[r²SCAN] Ba8La (I4/mmm): lattice constant a = 12.99 Å, cell parameter along the c axis = 6.528 Å, ρ_calc = 3.730 g/cc, mean nearest-neighbour (NN) spacing = 4.194 Å, minimum distance between any two atoms = 4.156 Å
[r²SCAN] orthorhombic GaZr₃N (No. 63): lattice constant a = 3.395 Å, b-axis lattice constant = 11.41 Å, cell parameter along the c axis = 8.854 Å
[HSE06] orthorhombic Cd₂MgS₂Se (No. 44), Bi(Se), 1 out of 5: lattice constant a = 4.122 Å, b-axis lattice constant = 4.237 Å, cell parameter along the c axis = 17.99 Å, average distance from the dopant site to its 4 nearest neighbors = 2.823 Å, volume change per atom = 1.962 %
[PBEsol] Hf₅C₄N, thin (100)-oriented layer, approx. thickness: 11 Å, orientation: {310} (parent cubic basis): lattice constant a = 4.586 Å, b-axis lattice constant = 7.257 Å, mean nearest-neighbour (NN) spacing = 2.202 Å, thickness d from the bottommost to the topmost atom = 10.11 Å
[r²SCAN] tetragonal Ga₄Ti₂Sc (No. 139): lattice constant a = 6.567 Å, cell parameter along the c axis = 5.432 Å
[r²SCAN] A15 Cr₃Ge, Ga(Cr), 1 out of 24: lattice constant a = 4.564 Å, average distance from the dopant site to its 14 nearest neighbors = 2.680 Å, volume change per atom = 1.137 %
[HSE06] rhombohedral CsICl₆ (No. 166): lattice constant a = 10.33 Å, cell parameter along the c axis = 9.099 Å, ρ_calc = 2.800 g/cc, mean nearest-neighbour (NN) spacing = 2.621 Å, average distance from Cs to its 12 nearest neighbors = 3.826 Å
[r²SCAN] cubic AlMoV₆ (No. 200): lattice constant a = 4.796 Å
[PBEsol] tetragonal ZnCsAs (No. 129): lattice constant a = 4.370 Å, cell parameter along the c axis = 8.674 Å, ρ_calc = 5.477 g/cc, mean nearest-neighbour (NN) spacing = 2.885 Å, average distance from Zn to its 4 nearest neighbors = 2.597 Å
[PBEsol] tetragonal Ga₄Co₃Mn (No. 123): lattice constant a = 2.788 Å, cell parameter along the c axis = 12.12 Å, ρ_calc = 9.001 g/cc, mean nearest-neighbour (NN) spacing = 2.470 Å, minimum distance between any two atoms = 2.448 Å
[r²SCAN] cubic Cu₃SbSe₄ (No. 215): lattice constant a = 5.659 Å
[r²SCAN] hexagonal CuScGe (No. 189): lattice constant a = 6.499 Å, cell parameter along the c axis = 3.961 Å, ρ_calc = 6.228 g/cc, mean nearest-neighbour (NN) spacing = 2.600 Å, minimum distance between any two atoms = 2.513 Å [experiment: a = 6.518 Å (Guinier powder X-ray diffraction)]